Computed values

Compound; Symmetry; System; Method; Calculated band-gap energy [eV]; experiment
MnSb2Se2Te2; -; 2D sheet; hybrid DFT (HSE06); 1.0; -
Cs2GeCl3I3; R3m; +1.5% uniaxial strain along [0001], other dimensions held; hybrid DFT (HSE06); 1.1; -
zinc-blende Si0.5Ge0.5; -; under an applied pressure of 3 GPa; GW (G0W0@PBEsol); 0.9; Si0.5Ge0.5 (alloy, amorphous): optical gap 1.45 eV (film, hydrogenated a-Si,Ge:H, about 50 at.% Ge, glow discharge, Tauc plot)
Ca2Sc2CAs2; P-6m2; +3.6% uniaxial strain along [0001]; DFT-PBE; 0.0; -
Ag2TaNbO6; R-3; under uniaxial strain of +1% in the [0001] direction; HSE06@PBE; 3.4; -
ordered Hf0.25Zr0.75O2; P-4m2; -; GW (G0W0@PBE); 5.7; -
Cs2HfCdBr6; P-3m1; -; BLYP; 0.0; -
PbSeO3; -; 2D sheet; HSE06@PBE; 2.1; -
ordered Hf0.5Zr0.5O2; P-4m2; under uniaxial strain of +2% in the [100] direction; WC; 4.1; -
BaCaYBiO6; F-43m; lattice parameters set to BaCaYNbO6 values; DFT-PBE; 2.6; -
GeSiN2O; Cc; -; HSEsol; 5.2; -
cubic CsO4Cl; F-43m; under uniaxial strain of +0.5% in the [110] direction; HSE06@PBE; 7.2; -
AgI; F-43m; -; GW (G0W0@PBE); 2.3; band gap 2.8 eV (zincblende)
Ge2SSe; -; sheet; WC; 1.0; -
Al3NP2; P3m1; +3% biaxial strain in the (0001) plane, other dimensions held; B3LYP; 1.5; -
demicheleite-(Br) (BiSBr); -; -; PBE0@PBE; 3.2; band gap 1.95 eV (experimental value quoted from Springer Materials)